Computed values

* Sc₂Ti₂Ni₇Pd₅ (space group I4̄2m), +3% biaxial strain in the (001) plane: LDA calculated VBM–CBM gap 0.00 eV
* MnGaSn (space group I4/mmm), spins alternating (001) planes: PBEsol a 4.070 Å, c 12.14 Å, crystallographic density Dx 8.040 g cm⁻³, avg. NN distance rNN 2.610 Å
* CaAgBi (space group P6₃mc), at 2 GPa: HSE06 calculated VBM–CBM gap 0.22 eV
* Re₃Ge (space group I4/mmm): vdW-DF-cx (remark: doubtful: it includes the strain energy of another functional's geometry) formation energy 0.38 eV per atom
* RuCu4Ag4 (space group I4/mmm): HSE06 formation energy 0.26 eV per atom
* diindium trioxide (space group C2/m), at 2 GPa: HSE06 calculated VBM–CBM gap 2.10 eV; vs experimental value: In2O3 (bixbyite) at ambient pressure: band gap = 2.9 eV (direct, dipole-forbidden)
* C5H8Te3 (space group C2/c), at 2 GPa: r2SCAN+D3(BJ) calculated VBM–CBM gap 0.83 eV
* NaLiSc2S4 (space group P3m1), -3% biaxial strain in the (0001) plane: r2SCAN me* 0.75 m_0
* L12 Fe₃Pt (space group Pm3̄m): LDA average DOS within approximately ±0.2 eV of the Fermi level 1.306 states/eV per atom, Fermi-surface average of vF 2.890 10⁵ m/s, degree of spin polarisation around EF -35.38 %, max. atomic spin moment ms 2.604 μB; vs experimental value: ordered moment = 2.7 μB (for Fe)
* Sr₄Au₄AsPBi₂ (space group P3m1): PBEsol volume per atom 26.3 Å³/atom
* VCo₅Al₂ (space group R3̄m): BEEF-vdW (remark: doubtful: the run may have ended in a false, metastable or unconverged electronic or spin state) net spin moment 0.12 μB/atom
* Nb₂NiBi (space group P2₁/m): r2SCAN crystallographic density Dx 10.29 g cm⁻³, avg. NN distance rNN 2.603 Å, a 6.043 Å, unit-cell edge length b 3.696 Å, c 6.842 Å, β (conventional cell) 106.7 deg
* TaMo₆Cr (space group C2/m), C2/m order: HSE12s average DOS within approximately ±0.4 eV of the Fermi level 0.403 states/eV per atom
* Y2Ag2ZrSnS8 (space group C2/m): HSE06 formation energy -1.33 eV per atom
* TaNbMn2Ni4 (space group P4/mmm), +1% uniaxial strain along [001], other dimensions held: PBEsol+DMFT highest long-lived on-site d-electron moment in the paramagnetic (PM) phase 2.171 μB, maximum short-time (τ = 0) d-shell moment 2.779 μB
* Sr₂CaLaNi₈ (space group R3m), at 8 GPa: r2SCAN calculated VBM–CBM gap 0.00 eV
* Hf₂VSe₄Te₂ (space group C2/m), at 6 GPa: HSE06+D3(BJ) max. atomic spin moment ms 1.796 μB
* Zr5S4 (space group I4/m), +1.5% biaxial strain in the (001) plane: r2SCAN average DOS within approximately ±0.2 eV of the Fermi level 0.706 states/eV per atom, E(ε) − E(0) 3.991 meV atom⁻¹, half-trace of the in-plane stress tensor (compression negative) 2.020 GPa
* BaPbRhGe₂ (space group I4mm): LDA volume per atom 22.6 Å³/atom
* InTe₂ (space group Pa3̄): rVV10 average DOS within approximately ±0.4 eV of the Fermi level 0.501 states/eV per atom, relative energy E_rel (reference: Cmcm structure) 56.66 meV atom⁻¹
* PdCuIn₂Bi₄ (space group P3m1): r2SCAN average DOS within approximately ±0.2 eV of the Fermi level 0.567 states/eV per atom
* AuRh₇ (space group Fm3̄m): PBEsol volume per atom 13.9 Å³/atom
* Y₃InN₂ (space group P6₃/mmc): PBEsol average DOS within approximately ±0.4 eV of the Fermi level 0.412 states/eV per atom
* Ag2CuS2 (space group P21/c): PET-OMAD-S (machine-learned potential) arithmetic mean of the Voigt and Reuss shear moduli 9.78 GPa, Hill Young's modulus EH 28.11 GPa, ν (Hill average) 0.437, polycrystalline P-wave velocity 3.645 km s⁻¹, speed of sound (shear waves, polycrystal) 1.218 km s⁻¹, Debye temperature (elastic) 159.5 K